DFT results

crystal & symmetry & system & theory & volume [Å^3/atom] & experimental value \\
\hline
KLa2NbO6 & C2/m & +1% biaxial strain in the (001) plane & HSEsol & 15.5 & - \\
CaAg4P2 & Cmmm & at 5 GPa & MACE-MPA-0 (machine-learned potential) & 17.7 & - \\
cubic Mg₂Sc₆CO & Fm3̄m & - & AM05 & 18.4 & - \\
monoclinic AlGe & Cm & - & optB86b-vdW & 21.4 & - \\
hexagonal BeS (beryllium sulfide) & P6₃/mmc & - & optB86b-vdW & 12.4 & - \\
tetragonal Sr₂TiSnO₆ & I4/m & - & PBEsol & 12.5 & - \\
trigonal ordered Cd₀.₂₅Zn₀.₇₅Se₀.₇₅Te₀.₂₅ & P3m1 & - & r2SCAN & 25.7 & - \\
monoclinic GaBiIn₂S₆ & Cm & - & r2SCAN+D3(BJ) & 23.9 & - \\
A15 V₃Sn & - & +0.5% biaxial strain parallel to (001) & PBEsol & 14.7 & unstrained V3Sn (Pm-3n): volume = 15.35 Å³/atom (diffraction) \\
Cd4Bi2O & I4/mmm & - & MACE-MPA-0 (machine-learned potential) & 24.2 & - \\
cubic ordered HfGa₀.₅Al₀.₅ & Fm3̄m & - & LDA & 17.7 & - \\
monoclinic HSbS₂ & C2/m & - & rVV10 & 21.6 & - \\